{"compound": "barium sodium ruthenium oxide Ba₂NaRuO₆", "space_group": "Fm-3m, no. 225", "method": "r2SCAN", "E_form [eV atom⁻¹]": -2.03}
{"compound": "Mg₂PBr", "space_group": "R3m, no. 160", "method": "r2SCAN+rVV10", "computed band-gap energy [eV]": 0.77}
{"compound": "HfNb2CN2", "space_group": "I4mm", "method": "MACE-MPA-0 (machine-learned potential)", "E_form [eV atom⁻¹]": -1.17}
{"compound": "barium calcium hafnium oxide Ba₂CaHf₃O₉", "space_group": "P4/mmm, no. 123", "method": "PBE", "remark": "doubtful", "directionally averaged hole effective mass (harmonic mean) [m_0]": 1.297}
{"compound": "zirconium tin selenide ZrSnSe₄", "space_group": "P2/m, no. 10", "method": "PBE+D3(BJ)", "average distance from the Zr site to its 6 nearest neighbors [Å]": 2.700}
{"compound": "LiNbO₃ (LN)", "space_group": "P2₁/c, no. 14", "system": "uniaxially strained by +3% along [010]", "method": "PBEsol", "cell volume per atom [Å³/atom]": 12.0, "expt.": "unstrained LiNbO3 (R3c): volume 10.62 Å³/atom (293 K, diffraction)"}
{"compound": "GaBP₂", "space_group": "P3m1, no. 156", "system": "biaxial ε∥ = +1.6%, (0001) plane", "method": "PBEsol", "lattice strain perpendicular to the (0001) planes [%]": -0.406}
{"compound": "Ho-Ir-Sn compound HoIr₂Sn₂", "space_group": "I4/mmm, no. 139", "method": "MACE-MPA-0 (machine-learned potential)", "second-order elastic constant C44 [GPa]": 37.90}
{"compound": "Ga8N7As", "space_group": "F-43m", "method": "revPBE", "computed band-gap energy [eV]": 0.00}
{"compound": "gallium aluminum nitride Ga₅AlN₆", "space_group": "P31m, no. 157", "system": "biaxial ε∥ = +0.75%, (0001) plane", "method": "PET-OMat-S+D3(BJ) (machine-learned potential)", "cell volume per atom [Å³/atom]": 11.5}
{"compound": "mercury zinc sulfide HgZnS₂", "space_group": "P6₃mc, no. 186", "system": "pressure: 4.5 GPa", "method": "PBE+U", "conduction-band effective mass [m_0]": 0.10}
{"compound": "Sm-Co-Sn compound SmCo₂Sn₄", "space_group": "Cmcm, no. 63", "method": "PBE", "cell length a [Å]": 16.10, "b [Å]": 6.201, "cell length c [Å]": 5.819}